DFT results

| compound | symmetry | system | functional | result | experiment |
|---|---|---|---|---|---|
| rhombohedral BiAlO$_3$ | R3m | at 5 GPa | DFT-PBEsol | lattice parameter a 5.301 angstrom; c-axis lattice parameter 6.608 angstrom; volumetric mass density 8.798 g/cm^3; mean nearest-neighbor separation 1.937 angstrom; shortest center-to-vertex distance in the Bi coordination polyhedron 2.290 angstrom; distance from Bi to its farthest first-shell neighbor 2.290 angstrom | BiAlO3 (perovskite, R3c) at ambient pressure: density 8.201 g/cm³ (from unit-cell volume) |
| B20 RuGe | P2$_1$3 | at 1.5 GPa | DFT-r2SCAN | lattice parameter a 4.844 angstrom; volumetric mass density 10.15 g/cm^3; mean nearest-neighbor separation 2.448 angstrom; shortest center-to-vertex distance in the Ge coordination polyhedron 2.448 angstrom; distance from Ge to its farthest first-shell neighbor 2.472 angstrom; volumetric strain -0.782 % | RuGe (P213) at ambient pressure: a = 4.847 Å (X-ray diffraction) |
| monoclinic PtHgO$_2$ | P2$_1$/c | -1% uniaxial strain along [010] | DFT-PBEsol | lattice parameter a 5.040 angstrom; cell length b 4.419 angstrom; c-axis lattice parameter 5.428 angstrom; volumetric mass density 11.96 g/cm^3; mean nearest-neighbor separation 2.030 angstrom; shortest center-to-vertex distance in the O coordination polyhedron 1.993 angstrom | - |
| rutile HfO$_2$ | P4$_2$/mnm | +1.5% biaxial strain in the (001) plane | DFT-PBE | lattice parameter a 4.949 angstrom; c-axis lattice parameter 3.212 angstrom; volumetric mass density 8.886 g/cm^3; mean nearest-neighbor separation 2.106 angstrom; shortest center-to-vertex distance in the O coordination polyhedron 2.106 angstrom; distance from O to its farthest first-shell neighbor 2.136 angstrom | unstrained HfO2 (phase not stated): density 10.2 g/cm³ |
| rhombohedral CoNi$_2$Cu$_2$ | R3m | at 15 GPa | DFT-PBEsol | lattice parameter a 2.417 angstrom; c-axis lattice parameter 29.83 angstrom; volumetric mass density 10.02 g/cm^3; mean nearest-neighbor separation 2.401 angstrom; shortest center-to-vertex distance in the Co coordination polyhedron 2.377 angstrom; distance from Co to its farthest first-shell neighbor 2.459 angstrom | - |
| orthorhombic Pb$_2$ZrTiO$_6$ | Pmm2 | started as Pmm2 | DFT-PBEsol | lattice parameter a 4.012 angstrom; cell length b 7.941 angstrom; c-axis lattice parameter 4.264 angstrom; volumetric mass density 7.940 g/cm^3; mean nearest-neighbor separation 2.036 angstrom; minimum Pb–neighbor distance d$_{min}$ 2.475 angstrom | - |
| orthorhombic Mn$_2$FeCo | Immm | +1.6% biaxial strain in the (001) plane | DFT-PBEsol | lattice parameter a 2.768 angstrom; cell length b 4.011 angstrom; c-axis lattice parameter 7.888 angstrom; volumetric mass density 8.517 g/cm^3; mean nearest-neighbor separation 2.405 angstrom; shortest center-to-vertex distance in the Fe coordination polyhedron 2.400 angstrom | - |
| SrMn3Pb6 | Cmcm | - | DFT-PBE | lattice parameter a 8.606 angstrom; cell length b 28.04 angstrom; c-axis lattice parameter 4.435 angstrom | - |
| V2W3C2N3 | Pm | -1.5% biaxial strain in the (001) plane | DFT (LDA) | lattice parameter a 4.796 angstrom; cell length b 2.700 angstrom; c-axis lattice parameter 7.489 angstrom; volumetric mass density 13.00 g/cm^3; mean nearest-neighbor separation 2.087 angstrom; shortest center-to-vertex distance in the W coordination polyhedron 2.113 angstrom | - |
| orthorhombic Fe$_2$PtPd | Pmmm | - | DFT-PBEsol | lattice parameter a 2.678 angstrom; cell length b 3.726 angstrom; c-axis lattice parameter 5.362 angstrom; volumetric mass density 12.82 g/cm^3; mean nearest-neighbor separation 2.655 angstrom | - |
| rhombohedral CuIn | R-3m | - | DFT-PBEsol | lattice parameter a 3.102 angstrom; c-axis lattice parameter 12.46 angstrom; volumetric mass density 8.555 g/cm^3; mean nearest-neighbor separation 2.743 angstrom | - |
| monoclinic CoPt$_2$RuSi$_4$ | Pm | at 1.5 GPa | DFT-r2SCAN | lattice parameter a 5.420 angstrom; cell length b 3.305 angstrom; c-axis lattice parameter 6.118 angstrom; volumetric mass density 10.04 g/cm^3; mean nearest-neighbor separation 2.344 angstrom; shortest center-to-vertex distance in the Si coordination polyhedron 2.287 angstrom | - |
| Cu2SnS3 | Cc | - | DFT-r2SCAN | lattice parameter a 6.641 angstrom; cell length b 11.50 angstrom; c-axis lattice parameter 6.663 angstrom; volumetric mass density 4.741 g/cm^3; mean nearest-neighbor separation 2.313 angstrom; angle between the a and c axes of the conventional cell 109.7 degrees | a = 6.66, b = 11.54, c = 6.66 Å (powder, XRD, on the paper's own axes), density 4.708 g/cm³ (monoclinic, single crystal, X-ray density) |
| monoclinic Cu$_2$CoMn$_3$O$_8$ | P2/c | - | PBE+U | lattice parameter a 5.959 angstrom; cell length b 6.016 angstrom; c-axis lattice parameter 10.28 angstrom; angle between the a and c axes of the conventional cell 125.2 degrees | - |
| hexagonal TaVN$_2$ | P-6 | at 1.5 GPa | DFT-PBE | lattice parameter a 5.076 angstrom; c-axis lattice parameter 5.633 angstrom; volumetric mass density 10.30 g/cm^3; mean nearest-neighbor separation 2.015 angstrom; shortest center-to-vertex distance in the V coordination polyhedron 1.928 angstrom; distance from V to its farthest first-shell neighbor 2.086 angstrom | - |
| RbCrS2O6 | P63mc | - | PBE+U | lattice parameter a 5.269 angstrom; c-axis lattice parameter 13.44 angstrom | - |